At the BEEF-vdW level, Al5CuRh2 (Pm, no. 6) shows a volume of 14.4 Å³/atom. At the HSE06 level, Al5RhIr4 (P4/m, no. 83) shows an average DOS within approximately ±0.2 eV of the Fermi level of 0.166 states/eV per atom. According to HISS, Ga3InP3Sb (R3m, no. 160) has a calculated band-gap energy of 0.73 eV. According to CHGNet 0.3.0+D3(BJ) (machine-learned potential), niobium nitride (NbN) (I4_1md, no. 109) has a volume of 10.9 Å³/atom. Measurements on NbN (Fm-3m) find a volume of 10.47 Å³/atom (diffraction). At the SOGGA level, Ti2B (R-3m, no. 166) shows a volume of 13.7 Å³/atom. At the r2SCAN level, Cu8PtNi (P4/m, no. 83) ((001) plane strained biaxially by +1.6%) shows a unit cell dimension a of 5.781 Å, a length of lattice vector c of 3.548 Å, a mass density of 10.67 g/cm^3, an average nearest-neighbor distance of 2.507 Å, a smallest first-neighbour distance of platinum of 2.591 Å and a longest Pt–X distance (X = first-shell neighbor) of 2.621 Å. At the r2SCAN level, TaSbV2O10 (Amm2, no. 38) (remark: without LO-TO splitting) shows a highest optical phonon frequency at Γ of 1002 cm^-1. According to PBEsol, Mo5Sc (C2/m, no. 12) has a lowest ω_opt(Γ) (< 0 if imaginary) of 147.5 cm^-1. At the PBEsol level, LiSr2AuO4 (P4/mmm) shows a lowest ω_opt(Γ) (< 0 if imaginary) of 100.5 cm^-1, a relative permittivity εr (electronic contribution, averaged over directions) of 4.426, a Tr(κL)/3 at 300 K of 5.327 W m-1 K-1, a 300 K lattice thermal conductivity (LTC) transverse to the c axis of 5.218 W m-1 K-1, a c-axis component of the lattice thermal conductivity tensor at 300 K of 5.546 W m-1 K-1 and a direction-averaged lattice contribution to the thermal conductivity at 300 K with every element isotopically pure of 5.368 W m-1 K-1. According to SCAN0, Ga2Li2Se3Te (C2, no. 5) has a calculated minimum vertical band gap of 3.786 eV. At the HSE06 level, Zn4SeS2Te (I-4, no. 82) shows a calculated band-gap energy of 2.56 eV. At the PBEsol level, Al5AsSb4 (Cm, no. 8) shows a heat of formation of -0.17 eV/atom. According to PBEsol+SOC, MoV2TaS6 (R3, no. 146) (external pressure of 5 GPa) has an average DOS within approximately ±0.2 eV of the Fermi level of 0.730 states/eV per atom. According to PBEsol+D3(BJ), bcc sulfur hexafluoride (Im-3m, no. 229) (remark: without LO-TO splitting) has a highest optical phonon frequency at Γ of 862 cm^-1. According to PBEsol+D3(BJ), cubic perovskite HgCsF3 ((111) plane strained biaxially by -2.4%) has a strain-induced change in total energy of 3.259 meV/atom and an average in-plane normal stress (+ tensile, − compressive) of -1.169 GPa. According to HSE06, MgSr2Se3 (Immm, no. 71) (keeping the Ca2MgSe3 lattice) has an average nearest-neighbor distance of 2.818 Å and a Sr-site bond length averaged over the 6 nearest neighbours of 2.961 Å. At the r2SCAN level, Ga3InP3As (R3m, no. 160) (remark: without LO-TO splitting) shows a highest optical phonon frequency at Γ of 371 cm^-1. According to r2SCAN, InAg2Zr (P2/m, no. 10) (remark: doubtful) has a bulk modulus B0 of 93 GPa. At the r2SCAN level, ScGeSe3 (Cmc2_1, no. 36) shows a calculated band-gap energy of 0.00 eV. At the r²SCAN+SOC level, AlGa3La (I4mm, no. 107) shows a heat of formation of -0.53 eV/atom. At the LDA level, InRbI2 (C2/c, no. 15) (remark: doubtful) shows a heat of formation of -1.24 eV/atom. According to PBEsol, TaZrAs2 (P-6m2, no. 187) has a volume of 18.7 Å³/atom. According to r2SCAN, lithium hexafluorostannate (Li2SnF6) (P-31m, no. 162) has a static relative permittivity of 6.6. According to optB88-vdW, lanthanum oxyselenide (La2O2Se) (P-3m1, no. 164) has a volume of 20.8 Å³/atom. In experiments on it, the volume is 20.44 Å³/atom (diffraction).